First-principles data

| compound | space group | case | functional | average volume per atom [Å³ per atom] | expt. |
|---|---|---|---|---|---|
| AlN (aluminum nitride) | No. 216 | +1.5% biaxial strain in the (111) plane | PBEsol | 11 | unstrained AlN (P63mc): volume 10.43 Å³/atom (diffraction) |
| Ga3AlAs3Sb | No. 8 | - | r2SCAN | 24 | - |
| Pb2SnTiO6 | No. 99 | -3% biaxial strain in the (001) plane | PBE | 15 | - |
| In2BP2As | I-4m2 | - | MACE-MPA-0 (machine-learned potential) | 22 | - |
| SrPb | No. 63 | +2% uniaxial strain along [100] | MACE-MPA-0 (machine-learned potential) | 38 | unstrained SrPb (Cmcm): volume 35.66 Å³/atom (diffraction) |
| body-centered cubic thallium metal | - | - | rev-vdW-DF2 | 31 | volume 29.25 Å³/atom (diffraction) |
| GeSc2Te4 | No. 22 | - | PBEsol | 28 | - |
| ordered Sn0.25Si0.75O2 | No. 71 | - | PBEsol | 9 | - |
| TiPdGe | P-62m | - | PBEsol | 15 | volume 15.52 Å³/atom (293 K, diffraction) |
| MgZnGeO4 | No. 24 | +1.2% uniaxial strain along [010] | rigid-ion Morse (force field) | 12 | - |
| IrGe | No. 62 | +0.5% biaxial strain in the (001) plane | r2SCAN | 16 | unstrained IrGe (Pnma): volume 15.37 Å³/atom (diffraction) |
| AlB3N3P | No. 44 | at 1.5 GPa | GFN1-xTB (tight binding) | 11 | - |